First-principles data

Compound; Symmetry; System; Theory; Remark; Calculated energy gap [eV]; experimental value
MgZnO2; P3m1; -; HSE06@PBE; -; 3.23; MgZnO2 (alloy, P63mc): band gap 4.5 eV (film)
SnPbGe2; Pmn21; ε_biax = -1% in the (001) plane; DFT (PBEsol); -; 0.00; -
InAl5N6; R32; -; DFT-LDA; -; 2.18; -
AgIn; P4/mmm; ε_biax = +1% in the (110) plane; MS2; -; 0.00; -
spinel zinc indate; Fd-3m; -; HSE06@PBE; -; 2.90; -
Ga4TeSe2S; P3m1; -; PBE+D3(BJ); -; 0.62; -
AgInSSe; Cc; -; DFT (PBEsol); doubtful: the gap is so narrow that the bands may be crossed or inverted; 0.09; -
manganese diselenide; Pa-3; FM ordering; DFT (PBE); -; 0.00; -
A15 V3Ge; -; -; r²SCAN+rVV10; -; 0.00; band gap 0 eV (a metal, no gap)
VWGe2Si2; Amm2; -; DFT (PBE); -; 0.00; -
MgCdZn2S4; P3m1; ordered, space group P3m1, 20% unlike pairs; GLLB-SC; -; 3.37; -
B4 magnesium sulfide; -; from an initial WZ structure; GW (G0W0@PBE); -; 5.13; -
MgCu3O4; P-43m; P = 8 GPa; DFT-LDA; -; 0.00; -
TiYAl2O6; P4/mmm; P = 20 GPa; DFT-LDA; -; 0.00; -
BZrN2Cl; I-4m2; -; HSEsol; -; 3.77; -
zinc-blende indium phosphide; F-43m; ε_biax = +1.2% in the (110) plane; DFT (PBE); -; 0.31; unstrained InP (zincblende, F-43m): band gap 1.42 eV
galena (lead sulfide); -; biaxially strained by +1.5% in the (001) plane, cell otherwise fixed; GW (G0W0@PBE); -; 0.90; unstrained PbS (Fm-3m): band gap 0.41 eV (powder, diffuse reflectance)
Na3InF6; Fm-3m; -; HSE06@PBE; -; 6.97; -
cubic perovskite barium zirconate; -; ε_biax = +4.5% in the (001) plane; GW (G0W0@PBE); -; 4.15; unstrained BaZrO3 (cubic perovskite, Pm-3m): band gap 5.3 eV
SnFeGe; Ima2; FM ordering; DFT (PBEsol); -; 0.00; -
Ba2ZrTiO6; P4/mmm; initial symmetry Pmm2; mBJ; -; 3.15; Ba2ZrTiO6 (alloy, Pm-3m): band gap 3.3 eV (diffuse reflectance)
Cd3SeTe2; I-4m2; uniaxial [100] strain of -3.6%, laterally clamped; HSE06@PBE; -; 1.24; -
BiSbS3; R3m; -; LAK; -; 0.87; -
SnGe6Pb; P3m1; ε_biax = +2.25% in the (0001) plane; DFT-LDA; -; 0.00; -